{"formula": "L12 Fe3Ni (1 1 1)", "case": "6.1 Å thick", "xc": "revPBE", "remark": "doubtful: it includes the strain energy of another functional's geometry", "specific surface energy [J/m2]": 1.83}
{"formula": "trigonal In3PAs2", "sg": "P3m1, no. 156", "xc": "PBEsol", "cell length a [Å]": 4.256, "c-axis length [Å]": 10.43}
{"formula": "monoclinic ordered Sn0.25Ge0.625Si0.125", "sg": "Pm, no. 6", "xc": "PBEsol", "theoretical Eg [eV]": 0.00}
{"formula": "tetragonal RuFe2Ni", "sg": "P4/mmm, no. 123", "xc": "SevenNet-0 (machine-learned potential)", "lowest zone-center optical phonon frequency (negative if imaginary) [cm^-1]": 155.9}
{"formula": "monoclinic Ge2Si", "sg": "Cm, no. 8", "case": "neutral missing Ge atom (v_Ge) (next to 4 Ge), Ge-rich environment, 30 atoms per supercell", "xc": "PBE", "formation energy E_f [eV]": 2.66}
{"formula": "monoclinic SnSSe", "sg": "C2/m, no. 12", "case": "atomically thin sheet, number of layers: 1", "xc": "HSE06@PBE", "valence band maximum below the vacuum level [eV]": 6.61}
{"formula": "monoclinic ordered Ge1.5Si1.5N4", "sg": "C2, no. 5", "case": "neutral missing Ge atom (v_Ge) (site 2 of 2), 28 atoms/cell", "xc": "PBE0", "theoretical maximum gap around the Fermi energy [eV]": 2.053, "theoretical occupied-unoccupied gap [eV]": 2.004, "net magnetic moment of the simulation cell (spin only) [Bohr magnetons]": 4, "largest local magnetic moment (spin contribution) [Bohr magnetons]": 0.521}
{"formula": "rhombohedral GeBiSbTe4", "sg": "R3m, no. 160", "case": "neutral missing Sb atom (v_Sb), supercell size: 28 atoms, reference: pure elements", "xc": "PET-MAD-S 1.6 (machine-learned potential)", "remark": "doubtful: it includes the strain energy of another functional's geometry", "formation energy E_f [eV]": 0.77}
{"formula": "rock-salt SrO", "sg": "Fm-3m", "xc": "SevenNet-0+D3(BJ) (machine-learned potential)", "atomic volume [Å3/atom]": 17.2, "experiment": "volume 17.01 Å³/atom (diffraction)"}
{"formula": "ScNbC2", "sg": "R-3m", "xc": "PBEsol", "E_form [eV atom⁻¹]": -0.70}
{"formula": "monoclinic ordered SnSe0.5Te0.5", "sg": "C2/m, no. 12", "xc": "LDA", "atomic volume [Å3/atom]": 28.0}
{"formula": "orthorhombic CsO3Cl (1 0 0)", "sg": "Pmn21, no. 31", "case": "13.1 Å thick", "xc": "HSE06@PBE", "valence band maximum below the vacuum level [eV]": 7.37}
{"formula": "CoNiAl2", "sg": "P4/mmm", "xc": "PBE", "electronic density of states near the Fermi level (within about 0.4 eV) [states/eV per atom]": 0.485, "spin polarization near the Fermi level [%]": 12.43, "largest local magnetic moment (spin contribution) [Bohr magnetons]": 0.536}
{"formula": "rhombohedral ordered Ge0.5Si0.5C (11-20)", "sg": "R3m, no. 160", "case": "4.7 Å thick", "xc": "PBEsol", "theoretical Eg [eV]": 0.00}
{"formula": "wurtzite gallium arsenide (10-10)", "sg": "P63mc, no. 186", "case": "13.9 Å thick", "xc": "PBEsol", "valence band maximum below the vacuum level [eV]": 4.90, "experiment": "GaAs (F-43m): ionisation energy 5.5 eV (sum of gap and electron affinity)"}
{"formula": "scheelite-type silver perrhenate (0 0 1)", "case": "8.5 Å thick", "xc": "SCAN", "theoretical Eg [eV]": 2.17}
{"formula": "C40 niobium disilicide (0001)", "case": "10.9 Å thick", "xc": "PBE", "work function φ [eV]": 4.20, "experiment": "NbSi2 (P6222): work function 4.19 eV (298 K)"}
{"formula": "B11 ZrAg (0 0 1)", "case": "6.5 Å thick", "xc": "EAM (force field)", "specific surface energy [J/m2]": 2.20}
{"formula": "monoclinic SnSi2O6", "sg": "C2, no. 5", "case": "neutral missing Sn atom (v_Sn), 36 atoms/cell", "xc": "PBEsol", "average outward displacement of the defect's nearest neighbors [Å]": 0.033, "largest displacement of a host atom [Å]": 0.262}
{"formula": "orthorhombic GaBP2", "sg": "Pmc21, no. 26", "xc": "PBEsol", "atomic volume [Å3/atom]": 15.4}
{"formula": "tetragonal lanthanum niobate (LaNbO4)", "sg": "I41/a, no. 88", "case": "(0 0 1) surface, 5.7 Å thick", "xc": "HSE06@PBE", "theoretical minimum vertical band gap [eV]": 6.247, "experiment": "bulk LaNbO4 (monoclinic fergusonite, C2/c): band gap 4.35 eV (powder, UV-vis diffuse reflectance)"}
{"formula": "orthorhombic Mn2RuGe", "sg": "Ama2, no. 40", "xc": "PBEsol", "remark": "doubtful", "atomic volume [Å3/atom]": 12.4}
{"formula": "monoclinic ordered Sr0.5Ca0.5ZrNb2O8", "sg": "C2, no. 5", "xc": "LDA", "remark": "doubtful", "directionally averaged hole effective mass (harmonic mean) [m0]": 1.864}
{"formula": "tetragonal BaLaGaO4 (1 0 0)", "sg": "I4mm, no. 107", "case": "4.0 Å thick", "xc": "PBE", "valence band maximum below the vacuum level [eV]": 4.27}